Computed values

Task: estimate the DFT-r2SCAN result for monoclinic ScFe2CaN3 (P2/m, No. 10).
Answer: largest atomic moment 3.03 μB, magnetisation 0.00 T, size of the spin polarisation at Fermi level 0.00 % and lead of parallel spins over the best other order -343 meV per magnetic atom

Q: What does r²SCAN+U give for tetragonal Ta2NiO6 (P4_2/mnm, No. 136)?
A: The largest atomic moment is 1.71 μB, the magnetisation is 0.00 T and the lead of parallel spins over the best other order is -4 meV per magnetic atom.
As measured, Ta2NiO6 (P42/mnm) has an ordered moment of 1.6 μB (for Ni, 1.5 K, neutron powder diffraction).